We ran GGA-PBEsol on La2RuAlO6 [Fm-3m] (remark: doubtful) and found that its maximum spin magnetic moment on a single atom is 0.440 μ_B.
When HfSnO4 [Cmmm] (+0.5% uniaxial strain along [001]) is calculated with GGA-PBE, the a-axis length is 6.834 angstrom, the unit cell dimension b is 6.888 angstrom, the c lattice constant is 3.239 angstrom, the ρ_calc is 7.869 g/cm3, the mean nearest-neighbour (NN) spacing is 2.094 angstrom and the minimum first-shell distance around Hf is 2.090 angstrom.
When Mg3Cd5O8 [Pm] is calculated with GGA-PBEsol, the conduction-band effective mass is 0.16 m₀.
We ran r²SCAN on GeSiO4 [P321] and found that its conduction-band effective mass is 0.57 m₀.
We ran SCAN on Pb2ZrRuO6 [Fm-3m] and found that its D(E) averaged from about 0.2 eV below to about 0.2 eV above E_F is 0.597 states/eV per atom and its maximum spin magnetic moment on a single atom is 0.000 μ_B.
When Li2TaNbO6 [R3] (+4.5% [1-100]/[11-20] shear strain) is calculated with HSE, the calculated energy gap is 4.91 eV.
Measurements on CaMg2Sb2 (P-3m1) find a volume of 28.51 Å³/atom (diffraction). When CaMg2Sb2 [P-3m1] is calculated with RPBE, the mean atomic volume is 30.1 Å³ per atom.
We ran RPBE on BaCd2S3 [Cmmm] and found that its calculated lowest direct band-gap energy E_dir is 0.946 eV.
We ran LDA on ReO3-type tungstic oxide (remark: doubtful) and found that its lowest Γ-point phonon frequency excluding acoustic modes (imaginary reported as negative) is -239.5 cm⁻¹.
We ran SevenNet-0 (machine-learned potential) on MoP2 (molybdenum diphosphide) [C2/m] and found that its G_Hill is 44.75 GPa, its VRH Young's modulus is 123.7 GPa, its ν_VRH is 0.382, its polycrystalline P-wave velocity is 6.268 km/s, its speed of sound (shear waves, polycrystal) is 2.742 km/s and its Θ_D (elastic) is 376.5 K.
When WMo [Cmmm] is calculated with GGA-PBEsol, the D(E) averaged from about 0.2 eV below to about 0.2 eV above E_F is 0.532 states/eV per atom and the average Fermi velocity is 7.882 10⁵ m/s.
We ran GGA-PBEsol on W3Mo2Si10 [C2/m] (uniaxially strained by -0.5% along [001]) and found that its mean atomic volume is 13.3 Å³ per atom.
As measured, PtAl2 (Fm-3m) has a volume of 17.20 Å³/atom (diffraction). We ran GGA-PBEsol on fluorite-type platinum dialuminide and found that its mean atomic volume is 17.1 Å³ per atom.
When MnTiO2Br2 [Pmm2] (uniaxially strained by +2% along [100]) is calculated with rev-vdW-DF2, the maximum first-shell bond length around bromine is 2.618 angstrom and the average strain perpendicular to the loading direction is -0.531 %.
When NaKCoF4 [I4mm] is calculated with GGA-PBEsol, the magnetization M is 0.43 μ_B/atom.
We ran GGA-PBE on D0a MoNi3 (in the unit cell of TaNi3) and found that its D(E) averaged from about 0.2 eV below to about 0.2 eV above E_F is 0.855 states/eV per atom.
We ran PBE+D3(BJ) on a freestanding sheet of Sb2Te3 (antimony tritelluride) (in-plane ε_xx = ε_yy = -1.5%) and found that its ionisation energy is 4.69 eV.
We ran PET-MAD-S 1.6 (machine-learned potential) on Ga3Al2As4Sb [R3m] and found that its lowest Γ-point phonon frequency excluding acoustic modes (imaginary reported as negative) is 41.65 cm⁻¹.
We ran revPBE on Ge2BiSbTe5 [P1] (56% unlike-species pairs, P1 ordering) (remark: doubtful: it includes the strain energy of another functional's geometry) and found that its enthalpy of formation is -0.07 eV atom⁻¹.
When ZrNbO4 [P4/mmm] (+1.12% [110]/[001] shear strain) is calculated with GGA-PBE, the D(E) averaged from about 0.2 eV below to about 0.2 eV above E_F is 0.721 states/eV per atom.
We ran GLLB-SC on a freestanding sheet of InGaSe2 (in-plane ε_xx = ε_yy = +2%) and found that its calculated lowest direct band-gap energy E_dir is 2.591 eV.
We ran MACE-MPA-0 (machine-learned potential) on LaLuO3 [P3m1] (+1.6% biaxial strain in the (0001) plane) and found that its E_strain is 5.407 meV/atom and its mean in-plane stress σ_∥ (positive = tensile) is 3.596 GPa.
When PtCoNi6 [R-3m] is calculated with GGA-PBEsol, the magnetization M is 0.69 μ_B/atom.
We ran rVV10 on VMoBr6 [P-31m] and found that its mean atomic volume is 28.0 Å³ per atom.